Calculated properties

orthorhombic ordered Co₂Hf₀.₅Zr₀.₅Si₂ [Cmmm] / r2SCAN / mean density of states in a window of roughly ±0.2 eV centred on EF 0.424 states/eV per atom
orthorhombic RuCoNi₂Al₅ [Pmm2] / PBEsol / mean density of states in a window of roughly ±0.2 eV centred on EF 0.769 states/eV per atom / spin polarisation of the electronic states near the Fermi level -15.32 % / maximum local spin moment 0.982 μB
orthorhombic Mg₂ScTa [Pmm2] / PBEsol / mean density of states in a window of roughly ±0.2 eV centred on EF 0.966 states/eV per atom
HfTiNb2N4 [P2/m], -0.75% biaxial strain in the (001) plane / PBE / mean density of states in a window of roughly ±0.2 eV centred on EF 0.417 states/eV per atom / E_strain 1.821 meV/atom / mean in-plane stress (negative in compression) -3.501 GPa
fluorite-type AuGa₂ / PBEsol / mean density of states in a window of roughly ±0.2 eV centred on EF 0.304 states/eV per atom / mean magnitude of the group velocity on the Fermi surface 11.32 10⁵ m/s
rhombohedral MoReS₄ [R3m], under an applied pressure of 3 GPa / LDA / mean density of states in a window of roughly ±0.2 eV centred on EF 0.671 states/eV per atom
NiCoAl2 [P4/mmm], on the lattice of RuCoAl2 / r2SCAN / mean density of states in a window of roughly ±0.2 eV centred on EF 0.347 states/eV per atom / mean magnitude of the group velocity on the Fermi surface 6.296 10⁵ m/s / spin polarisation of the electronic states near the Fermi level 13.18 % / maximum local spin moment 0.850 μB
ZrSnSe₄, sheet, +2.4% in-plane uniaxial strain perpendicular to the shortest lattice vector / r2SCAN / mean density of states in a window of roughly ±0.2 eV centred on EF 0.162 states/eV per atom
hexagonal AgIn [P6̄m2] / r2SCAN+rVV10 / mean density of states in a window of roughly ±0.2 eV centred on EF 0.262 states/eV per atom / mean magnitude of the group velocity on the Fermi surface 11.83 10⁵ m/s
hexagonal TiCu [P6̄m2] / PBE / mean density of states in a window of roughly ±0.2 eV centred on EF 1.183 states/eV per atom / mean magnitude of the group velocity on the Fermi surface 2.725 10⁵ m/s
rock-salt TiN [Fm3̄m] / PBEsol / mean density of states in a window of roughly ±0.2 eV centred on EF 0.417 states/eV per atom / mean magnitude of the group velocity on the Fermi surface 7.165 10⁵ m/s
tetragonal TaWRu₃Co₃ [P4mm], biaxially strained by +1.5% in the (001) plane / optB88-vdW / mean density of states in a window of roughly ±0.2 eV centred on EF 0.920 states/eV per atom / E_strain 7.487 meV/atom / mean in-plane stress (negative in compression) 5.405 GPa
C15 ScAl₂ [Fd3̄m] / PBE / mean density of states in a window of roughly ±0.2 eV centred on EF 0.618 states/eV per atom
trigonal Ga₂AlNAs₂ [P3m1], biaxially strained by +1.5% in the (0001) plane / PBEsol+D3(BJ) / mean density of states in a window of roughly ±0.2 eV centred on EF 0.102 states/eV per atom
cubic Rh [Fm3̄m], under an applied pressure of 5 GPa / r2SCAN / mean density of states in a window of roughly ±0.2 eV centred on EF 1.227 states/eV per atom / mean magnitude of the group velocity on the Fermi surface 6.457 10⁵ m/s / melting point 2165 K [measured: Rh (fcc, Fm-3m) at ambient pressure: melting point 2239 K]
BaMn2As2 [I4/mmm], at 20 GPa / PBE / mean density of states in a window of roughly ±0.2 eV centred on EF 0.633 states/eV per atom / spin polarisation of the electronic states near the Fermi level -8.15 % / maximum local spin moment 1.852 μB [measured: BaMn2As2 (tetragonal ThCr2Si2-type, I4/mmm) at ambient pressure: ordered moment 3.88 μB (for Mn, 10 K, neutron powder diffraction)]